{"formula": "ZnMg2O3", "sg": "P-3m1", "case": "under uniaxial strain of +0.8% in the [0001] direction", "xc": "r²SCAN+D4", "calculated band gap [eV]": 3.90}
{"formula": "zirconium thallium carbide MAX phase", "case": "(11-20) biaxial strain, ε = +1.5%", "xc": "PBEsol", "calculated band gap [eV]": 0.00}
{"formula": "Re3Ir", "sg": "I4/mmm", "case": "+2% biaxial strain in the (001) plane", "xc": "PBE", "calculated band gap [eV]": 0.00}
{"formula": "Al3Ni9C", "sg": "P4/mmm", "case": "pressure: 9 GPa", "xc": "PBEsol", "calculated band gap [eV]": 0.00}
{"formula": "ordered In0.75Ga0.25", "sg": "Cmmm", "case": "-4.5% (100) biaxial strain, out-of-plane dimension fixed", "xc": "PBE", "calculated band gap [eV]": 0.00}
{"formula": "AgI", "sg": "F-43m", "case": "started as zinc blende", "xc": "HSE06", "calculated band gap [eV]": 2.05, "experiment": "band gap = 2.8 eV (zincblende)"}
{"formula": "Sn2LaKO6", "sg": "P4/mmm", "xc": "PBE+D3", "calculated band gap [eV]": 1.29}
{"formula": "sillimanite (Al2SiO5)", "xc": "LDA", "calculated band gap [eV]": 5.08, "experiment": "band gap = 9.1 eV (single crystal, XPS valence edge plus core-level electron energy loss onset)"}
{"formula": "ZrHfCo4Si4", "sg": "Cmmm", "case": "pressure: 5 GPa", "xc": "PW91", "calculated band gap [eV]": 0.00}
{"formula": "BiAu2AsO8", "sg": "C2", "case": "under uniaxial strain of +1% in the [100] direction", "xc": "HSE06@PBE", "calculated band gap [eV]": 2.44}
{"formula": "Zr2Pb2N3F3", "sg": "Pmmm", "xc": "r²SCAN+rVV10", "calculated band gap [eV]": 0.00}
{"formula": "Ga4P2AsSb", "sg": "Pmm2", "case": "(100) biaxial strain, ε = -1%", "xc": "PBE", "calculated band gap [eV]": 0.36}
{"formula": "VBiC2", "sg": "P63mc", "xc": "HSE03", "calculated band gap [eV]": 0.42}
{"formula": "indium monotelluride (InTe)", "sg": "P-6m2", "case": "+1.5% (0001) biaxial strain, out-of-plane dimension fixed", "xc": "PBE+D4", "calculated band gap [eV]": 0.00, "experiment": "unstrained InTe (I4/mcm): band gap = 0.22 eV (polycrystal, optical absorption)"}
{"formula": "ellisite (Tl3AsS3)", "case": "pressure: 4 GPa", "xc": "HSE06@PBE", "calculated band gap [eV]": 1.03}
{"formula": "ZnMg5O6", "sg": "Cmmm", "xc": "WC", "calculated band gap [eV]": 2.78}
{"formula": "Co6WNb", "sg": "P-6m2", "xc": "r²SCAN", "calculated band gap [eV]": 0.00}
{"formula": "In4GaAs2Sb3", "sg": "R3m", "case": "+3% biaxial strain in the (001) plane, other dimensions held", "xc": "PBE", "calculated band gap [eV]": 0.00}
{"formula": "CaPbF4", "sg": "R-3m", "xc": "r²SCAN", "calculated band gap [eV]": 5.01}
{"formula": "Cu7Ag2Pt3", "sg": "P-4m2", "xc": "AM05", "calculated band gap [eV]": 0.00}
{"formula": "IrCaBaO4", "sg": "I4mm", "case": "cell parameters taken from BaSrIrO4", "xc": "PBEsol", "calculated band gap [eV]": 0.00}
{"formula": "BiScSe2Te", "case": "sheet", "xc": "HSE06", "calculated band gap [eV]": 2.04}
{"formula": "Hf3Zr2N5", "sg": "Immm", "case": "-1.5% uniaxial strain along [010]", "xc": "PBEsol", "calculated band gap [eV]": 0.00}
{"formula": "ordered MoS1.5Se0.5", "sg": "Pmm2", "xc": "PBE+D3(BJ)", "calculated band gap [eV]": 0.73, "experiment": "MoS1.5Se0.5 (alloy, P63/mmc): optical gap = 1.79 eV (1 layer, photoluminescence)"}
{"formula": "Ga7BN8", "sg": "Pm", "xc": "r²SCAN", "calculated band gap [eV]": 2.66}
{"formula": "ZnMgHF3", "sg": "Cmcm", "xc": "HSE03", "calculated band gap [eV]": 6.66}
{"formula": "Sr2PdO3", "sg": "Immm", "xc": "HSE06@PBE", "calculated band gap [eV]": 1.91}
{"formula": "rock-salt potassium iodide", "case": "pressure: 2 GPa", "xc": "GW (G₀W₀@PBE)", "calculated band gap [eV]": 6.21, "experiment": "KI (rocksalt, Fm-3m) at ambient pressure: band gap = 6.0 eV"}
{"formula": "AuBiH4", "sg": "Cmmm", "xc": "r²SCAN+D4", "calculated band gap [eV]": 0.00}
{"formula": "Mn2SiMoO7", "sg": "Cm", "xc": "PBEsol", "calculated band gap [eV]": 0.49}
{"formula": "SnBi2ZnO6", "sg": "R3", "xc": "HSE06@PBE", "calculated band gap [eV]": 4.31}
{"formula": "Al6SiGe", "sg": "P-6m2", "case": "+3% uniaxial strain along [1-100], other dimensions held", "xc": "PBE", "calculated band gap [eV]": 0.00}